DFT results

[MS-B86bl] rhombohedral BaTiO3 in R3m: volume = 13.2 Å³ per atom [expt.: volume 12.84 Å³/atom (diffraction)]